Simulation summary

Formula & Space group & Case & Theory & Remark & Result & lab value \\
\hline
CaF$_{6}$Mn & No. 225 & Fe$_\text{Mn}$, 1 in 4 & HLE17 & - & theoretical largest E$_{g}$ near the Fermi energy 1.572 eV; theoretical energy separation between the highest filled and lowest empty states 0.000 eV & - \\
BeZnSi2P4 & I-4 & Sb substituting for Zn, 1 in 4 & HSE06 & - & theoretical largest E$_{g}$ near the Fermi energy 0.407 eV; theoretical energy separation between the highest filled and lowest empty states 0.000 eV & - \\
In4Ga4SeTe7 & Pm & - & r2SCAN+D3(BJ) & - & theoretical largest E$_{g}$ near the Fermi energy 0.620 eV; theoretical energy separation between the highest filled and lowest empty states 0.620 eV & - \\
HfO$_{4}$Zn$_{2}$ & No. 12 & S$_\text{O}$ (3-fold site), 1 in 20 & r2SCANh & - & theoretical largest E$_{g}$ near the Fermi energy 4.016 eV; theoretical energy separation between the highest filled and lowest empty states 4.016 eV & - \\
CaO$_{4}$W & No. 15 & Mo$_\text{W}$, 1 in 4 & evGW0@r2SCAN & - & theoretical largest E$_{g}$ near the Fermi energy 6.246 eV; theoretical energy separation between the highest filled and lowest empty states 6.246 eV & - \\
ilmenite-type NiO$_{3}$Ti & - & Cu$_\text{Ni}$, 12.5% Cu & HSE06 & not the ground state; doubtful: the cells may be in different spin or electronic states, so their differences needn't come from the stated change & theoretical largest E$_{g}$ near the Fermi energy 2.926 eV; theoretical energy separation between the highest filled and lowest empty states 2.926 eV & - \\
C$_{2}$SiZr & No. 156 & Ta$_\text{Zr}$, 1 in 9 & HSE06 & - & theoretical largest E$_{g}$ near the Fermi energy 1.298 eV; theoretical energy separation between the highest filled and lowest empty states 0.000 eV & - \\
zinc-blende GaN & No. 216 & Li$_\text{Ga}$, 1 in 16 & HSE06 & - & theoretical largest E$_{g}$ near the Fermi energy 2.862 eV; theoretical energy separation between the highest filled and lowest empty states 0.000 eV & undoped GaN (zincblende, F-43m): band gap = 3.3 eV (0 K) \\
HgP$_{2}$Sr$_{2}$ & No. 36 & As$_\text{P}$ (8-fold site), 1 in 12 & PBEsol+D3 & - & theoretical largest E$_{g}$ near the Fermi energy 0.430 eV; theoretical energy separation between the highest filled and lowest empty states 0.430 eV & - \\
antifluorite CMg$_{2}$ & - & Te$_\text{Mg}$, 1 in 32 & HSE06 & - & theoretical largest E$_{g}$ near the Fermi energy 0.911 eV; theoretical energy separation between the highest filled and lowest empty states 0.911 eV & - \\
BrCl$_{6}$Cs$_{2}$Cu & No. 139 & - & HSE06 & - & theoretical largest E$_{g}$ near the Fermi energy 1.579 eV; theoretical energy separation between the highest filled and lowest empty states 1.469 eV & - \\
SrTi2O5 & C2 & neutral Ti vacancy (site 1 of 3), 48-atom cell & B3LYP & - & theoretical largest E$_{g}$ near the Fermi energy 2.949 eV; theoretical energy separation between the highest filled and lowest empty states 2.949 eV; net spin magnetic moment per cell 2 μ_B; maximum spin magnetic moment on a single atom 0.640 μ_B & - \\
CrF$_{6}$FeTl$_{2}$ & No. 139 & Li$_\text{i}^{0}$, 30-atom cell & HSE06 & doubtful: the moment doesn't fit the electron count, so bands are partly filled on this k-mesh & theoretical largest E$_{g}$ near the Fermi energy 2.385 eV; theoretical energy separation between the highest filled and lowest empty states 0.000 eV; net spin magnetic moment per cell 23.75 μ_B; maximum spin magnetic moment on a single atom 3.746 μ_B & - \\
O$_{4}$SZn & No. 62 & - & GW (G0W0 from r2SCAN) & - & theoretical largest E$_{g}$ near the Fermi energy 7.291 eV; theoretical energy separation between the highest filled and lowest empty states 7.291 eV & - \\
MnO$_{6}$SnY$_{2}$ & No. 146 & - & SOGGA & - & theoretical largest E$_{g}$ near the Fermi energy 0.930 eV; theoretical energy separation between the highest filled and lowest empty states 0.930 eV & - \\
orthorhombic Ba$_{2}$In$_{2}$O$_{5}$ & - & Ga$_\text{In}$ (6-fold site), 1 in 8 & LDA & - & theoretical largest E$_{g}$ near the Fermi energy 0.944 eV; theoretical energy separation between the highest filled and lowest empty states 0.944 eV & Ba2In2O5 (Ima2): optical gap = 2.94 eV (at an unstated temperature, by diffuse reflectance spectroscopy, on a polycrystal) \\
In$_{2}$N$_{4}$ScY & No. 12 & - & HSE06 & - & theoretical largest E$_{g}$ near the Fermi energy 2.154 eV; theoretical energy separation between the highest filled and lowest empty states 2.154 eV & - \\
Cd$_{4}$S$_{5}$Te$_{3}$Zn$_{4}$ & No. 156 & - & HSE06 & - & theoretical largest E$_{g}$ near the Fermi energy 0.625 eV; theoretical energy separation between the highest filled and lowest empty states 0.625 eV & - \\
Al$_{2}$Ga$_{3}$N$_{2}$P$_{3}$ & No. 8 & Va$_\text{Ga}^{0}$ (site 2 of 3), 30-atom cell & HSE06 & doubtful: the moment doesn't fit the electron count, so bands are partly filled on this k-mesh & theoretical largest E$_{g}$ near the Fermi energy 1.082 eV; theoretical energy separation between the highest filled and lowest empty states 0.000 eV; net spin magnetic moment per cell 0.750 μ_B; maximum spin magnetic moment on a single atom 0.492 μ_B & - \\
delafossite CuInO$_{2}$ & - & Bi$_\text{Cu}$, 1 in 7 & PBEsol & doubtful: the moment doesn't fit the electron count, so bands are partly filled on this k-mesh & theoretical largest E$_{g}$ near the Fermi energy 0.562 eV; theoretical energy separation between the highest filled and lowest empty states 0.000 eV & - \\
CaZrF6 & Cmme & Na substituting for Ca, 1 in 4 & HISS & - & theoretical largest E$_{g}$ near the Fermi energy 8.830 eV; theoretical energy separation between the highest filled and lowest empty states 0.000 eV; net spin magnetic moment per cell 1 μ_B; maximum spin magnetic moment on a single atom 0.208 μ_B & - \\
Mo$_{2}$Se$_{4}$Te$_{2}$W & - & Bi$_\text{Se}$ (site 2 of 4) in a sheet, 1 in 12 & HSE12 & - & theoretical largest E$_{g}$ near the Fermi energy 1.010 eV; theoretical energy separation between the highest filled and lowest empty states 0.936 eV; net spin magnetic moment per cell 1 μ_B; maximum spin magnetic moment on a single atom 0.375 μ_B & - \\
Cd$_{2}$Mg$_{2}$Se$_{3}$Te & No. 8 & Cd$_\text{Mg}^{0}$ (site 1 of 2), 32-atom cell & GW (G0W0 from PBE) & - & theoretical largest E$_{g}$ near the Fermi energy 1.793 eV; theoretical energy separation between the highest filled and lowest empty states 1.793 eV & - \\
B$_{3}$Cd$_{5}$ClO$_{9}$ & No. 8 & Va$_\text{O}^{0}$ (site 3 of 5), 36-atom cell & evGW@r2SCAN & - & theoretical largest E$_{g}$ near the Fermi energy 3.524 eV; theoretical energy separation between the highest filled and lowest empty states 3.524 eV & - \\
Cd$_{4}$HgTe$_{6}$Zn & No. 146 & - & HSE06 & - & theoretical largest E$_{g}$ near the Fermi energy 1.260 eV; theoretical energy separation between the highest filled and lowest empty states 1.260 eV & - \\
CsCuS & No. 63 & - & r2SCAN+rVV10 & - & theoretical largest E$_{g}$ near the Fermi energy 1.684 eV; theoretical energy separation between the highest filled and lowest empty states 1.684 eV & - \\
CsGeIO$_{6}$ & No. 149 & - & B1WC & - & theoretical largest E$_{g}$ near the Fermi energy 4.270 eV; theoretical energy separation between the highest filled and lowest empty states 4.270 eV & - \\
ordered GaAs$_{0.8}$Sb$_{0.2}$ & No. 82 & Sb$_\text{i}^{0}$, 40-atom cell & HSE06 & - & theoretical largest E$_{g}$ near the Fermi energy 0.548 eV; theoretical energy separation between the highest filled and lowest empty states 0.000 eV & - \\
tetragonal LaO$_{4}$V & - & - & DD-r2SCANH & - & theoretical largest E$_{g}$ near the Fermi energy 5.675 eV; theoretical energy separation between the highest filled and lowest empty states 5.675 eV & LaO4V (P21/c): optical gap = 3.4 eV (roughly, from a Tauc plot that assumes an indirect gap, at room temperature, by diffuse reflectance, on a polycrystal) \\
AlInN$_{3}$Y & No. 4 & - & GW (G0W0 from HSE06) & - & theoretical largest E$_{g}$ near the Fermi energy 3.464 eV; theoretical energy separation between the highest filled and lowest empty states 3.464 eV & - \\
RbInP & C2/m & - & RS-DDH & - & theoretical largest E$_{g}$ near the Fermi energy 1.298 eV; theoretical energy separation between the highest filled and lowest empty states 1.298 eV & - \\
Ba$_{2}$CdSb$_{2}$ & No. 72 & Li$_\text{Cd}$, 25% Li & PBEsol+D3(BJ) & - & theoretical largest E$_{g}$ near the Fermi energy 0.375 eV; theoretical energy separation between the highest filled and lowest empty states 0.000 eV & - \\